With DD-RSH-CAM, we obtain for K2TlAsCl6 [R3] (+1.6% biaxial strain in the (11-20) plane) (remark: doubtful: the cells may differ in a second way, such as a distortion that only some of them made, so their differences needn't come from the stated change) a computed Eg^dir of 4.320 eV.
With r2SCAN0, we obtain for Ba3Mg2As4 [C2/m] (at 4.5 GPa) a computed Eg^dir of 0.421 eV.
With r²SCAN, we obtain for AcLaTl2Se2S2 [P2/m] (under +0.75% shear between [010] and [100]) a computed Eg^dir of 2.400 eV.
Calculations on YScIn2N4 [R-3m] with DSH yield a computed Eg^dir of 3.180 eV.
With DD-r2SCANH, we obtain for LaGeTaO6 [P-31c] a computed Eg^dir of 6.361 eV.
Calculations on WOI4 [I4/m] with HSE12+SOC (remark: doubtful: the gap is so narrow that the bands may be crossed or inverted) yield a computed Eg^dir of 0.034 eV.
Calculations on In2AlGaP2Sb2 [Cm] (biaxial ε∥ = -1.6%, (010) plane) with r²SCAN yield a computed Eg^dir of 0.940 eV.
With HSE06, we obtain for Cd2Ga2O5 [R3m] (lattice parameters set to Cd2In2O5 values) a computed Eg^dir of 1.295 eV.
With HSE12s, we obtain for CsLuTe2 [R-3m] a computed Eg^dir of 2.625 eV.
Calculations on Sr6Cu2AuBi3 [Immm] with rev-vdW-DF2 yield a computed Eg^dir of 0.179 eV.
With HSE06, we obtain for Mg2La2CuAgP4 [Cm] a computed Eg^dir of 1.127 eV.
With TPSSh, we obtain for TiGeO4 [Cmmm] (pressure: 5 GPa) a computed Eg^dir of 2.320 eV.
Calculations on BaGa2Se2Te2 [Cccm] with r2SCAN+SOC yield a computed Eg^dir of 1.430 eV.
Calculations on ZnSnS3 [R-3] with r2SCANh yield a computed Eg^dir of 2.407 eV.
Calculations on MgAl2GeO6 [R3] with DD-r2SCANH+SOC yield a computed Eg^dir of 8.286 eV.
Calculations on ZrAuIn [F-43m] with evGW@r2SCAN yield a computed Eg^dir of 1.018 eV.
Calculations on alpha-SnS [Pnma] (-1.5% biaxial strain in the (001) plane) with CAM-B3LYP yield a computed Eg^dir of 4.266 eV. In the lab, unstrained SnS (orthorhombic, Pnma) shows a smallest direct gap of 1.3 eV (approximate).
With revPBE0, we obtain for CdZn3Se2Te2 [Cm] (+3.6% (001) biaxial strain, out-of-plane dimension fixed) a computed Eg^dir of 1.948 eV.
With HSE06, we obtain for Mg3CdTeS3 [R3m] a computed Eg^dir of 2.571 eV.
With GFN1-xTB (tight binding), we obtain for zinc-blende BP [F-43m] (-2% biaxial strain in the (110) plane) a computed Eg^dir of 2.903 eV. In the lab, BP (F-43m) shows a smallest direct gap of 4.25 eV (film, photo- and electroreflectance).
With vdW-DF-cx, we obtain for RbLiO [F-43m] a computed Eg^dir of 2.487 eV.
With HSE06, we obtain for Ba2STe [R-3m] a computed Eg^dir of 2.725 eV.
Calculations on AlB2P2As [I-4m2] (biaxial ε∥ = +1%, (001) plane) with WC yield a computed Eg^dir of 0.622 eV.
Calculations on In2Al2SbAs3 [P-4m2] (-0.75% uniaxial strain parallel to [001]) with r2SCAN+SOC yield a computed Eg^dir of 0.650 eV.